First-principles data

## anatase hafnium oxide, V_{O}⁰, 30-atom simulation cell
HSE06@PBE results
calculated widest gap near the Fermi level: 3.784 eV
calculated gap between filled and empty levels: 2.383 eV
experiment: undoped HfO2 (monoclinic, P21/c): band gap 5.54 eV (single crystal, optical measurement quoted from earlier work)

## Pt in Fm-3m, neutral Pt interstitial, 27-atom cell, from the pure elements
GFN1-xTB (tight binding) results
defect formation energy: 3.47 eV

## InAs in P3m1, neutral In interstitial, 36-atom cell, As-rich
PET-OMat-S (machine-learned potential) results
defect formation energy: 1.88 eV

## AlBN₂ in Pmc2₁, no. 26
HSE06@PBE results
calculated band gap: 5.47 eV

## vacancy-ordered double perovskite rubidium hexachloroplatinate in Fm3̄m, no. 225, Ba_{Rb}, substituted fraction x = 1/8
PET-OMat-S (machine-learned potential) results
substitution energy: -2.61 eV

## L12 MgAg₃ in Pm3̄m, no. 221, (111)-oriented surface, 7.1 Å thick
GGA-PBEsol results
density of states within about 0.2 eV of the Fermi level: 0.448 states/eV per atom

## Hf₄TiSnS₁₂ in P1̄, no. 2, sheet, 1L
r²SCAN+D3(BJ) results
ionization energy: 6.70 eV

## Cd₄Se₃Te in Pmm2, no. 25, Al_{Cd} (next to 4 Se), dopant: Al, 25%
DFT-LDA results
remark: doubtful
net spin moment of the cell: 0.098 μB
largest spin moment on one atom: 0.019 μB

## PtPdSi₂ in P2₁/m, no. 11, (010)-oriented surface, 5.4 Å thick
GGA-PBEsol results
density of states within about 0.2 eV of the Fermi level: 0.426 states/eV per atom

## WAs in P6₃mc, no. 186, (101̄0)-oriented surface, 7.9 Å thick
r²SCAN+rVV10 results
remark: doubtful: it includes the strain energy of another functional's geometry
surface energy: -0.04 J/m2

## Ta₂VC₃ in Immm, no. 71
DFT-LDA results
density of states within about 0.2 eV of the Fermi level: 0.446 states/eV per atom

## CuSnO2 in P4mm, Au substituting for Cu, 1 in 8
PBE+D3(BJ) results
remark: doubtful
density of states within about 0.4 eV of the Fermi level: 0.380 states/eV per atom

## GaAl₃PSb₂As in Pm, no. 6, Sn_{Sb} (next to 4 Al), substituted fraction x = 1/8
DFT-LDA results
remark: doubtful: it includes the strain energy of another functional's geometry
substitution energy: 1.10 eV

## InGa₂As₃ in P3m1, no. 156, Ga_{As}⁰ (next to 3 Ga and 1 In), supercell size: 24 atoms, reference: pure elements
GGA-PBE results
remark: doubtful
defect formation energy: 1.60 eV

## Li₂InGaO₄ in P3̄m1, no. 164
PBE+D3 results
energy of formation: -1.73 eV/atom

## hcp Co in P63/mmc, (0001) surface, 18.1 Å film
GGA-PBE results
mean distance to the nearest neighbour: 2.446 Å
distance between the film's outermost nuclei: 16.02 Å
shortest distance between two atoms: 2.423 Å

## HfWO₄ in Cmmm, no. 65, Si_{W}, substituted fraction x = 1/4
GGA-PBEsol results
density of states within about 0.4 eV of the Fermi level: 0.505 states/eV per atom

## Sn₃SiO₈ in R3̄, no. 148, N_{O} (next to 3 Sn), substituted fraction x = 1/16
GGA-PBE results
lattice constant a: 7.013 Å
lattice constant c: 8.862 Å
mean distance from the doped site to its 3 nearest neighbours: 2.053 Å
change in volume per atom: 0.653 %

## zinc-blende gallium antimonide in F4̄3m, no. 216, Zn_{Ga}, substituted fraction x = 1/16
r²SCAN results
substitution energy: 0.27 eV

## GeBi2Te4 in R3m, sheet, 2 layers
DFT-LDA results
remark: doubtful
work function: 4.42 eV

## CoNiSi₄ in R3̄m, no. 166, Si_{Ni}⁰, supercell size: 24 atoms, reference: pure elements
GGA-PBE results
remark: doubtful: it includes the strain energy of another functional's geometry
defect formation energy: 3.24 eV

## CdZn2In2O6 in R3m, Au substituting for Zn (site 1 of 2), 1 in 8
PBEsol+D3(BJ) results
remark: doubtful: it includes the strain energy of another functional's geometry
substitution energy: 4.23 eV

## α-vanadium pentoxide, (010)-oriented surface, 5.8 Å thick
DFT-LDA results
electron affinity: 5.54 eV
experiment: V2O5 (Pmmn): electron affinity 6.46 eV

## cobalt ditelluride (CoTe₂) in Pnnm, no. 58
GGA-PBEsol results
volume: 21.0 Å³/atom
experiment: volume 21.60 Å³/atom (diffraction)

## FeNbO₂Se₂ in P2/m, no. 10, sheet, number of layers: 2
DFT-LDA results
net moment: 0.50 μB/atom

## LaNi2As2 in P4/nmm
DFT-LDA results
density of states within about 0.4 eV of the Fermi level: 0.509 states/eV per atom

## TaMo₃S₅Se₃ in P3m1, no. 156
HSE results
calculated gap between filled and empty levels: 0.000 eV

## TaMoSe2Te2 in P3m1, I substituting for Te (next to 3 Ta), 1 in 8
rev-vdW-DF2 results
density of states within about 0.4 eV of the Fermi level: 0.292 states/eV per atom

## VPtNi in Imm2
PET-OMat-S (machine-learned potential) results
volume: 13.1 Å³/atom

## β-lanthanum
PBEsol+SOC results
density of states within about 0.4 eV of the Fermi level: 1.748 states/eV per atom

## C40 tungsten disilicide
PBE0 results
calculated band gap: 1.07 eV
experiment: WSi2 (hexagonal, P6222): band gap 0.4 eV (film, thermal gap from intrinsic region above 800 K, metastable phase, sheet resistivity vs temperature)

## wurtzite AlN in P63mc, (10-10) surface, 5.4 Å film
GGA-PBEsol results
remark: doubtful: it includes the strain energy of another functional's geometry
surface energy: 2.12 J/m2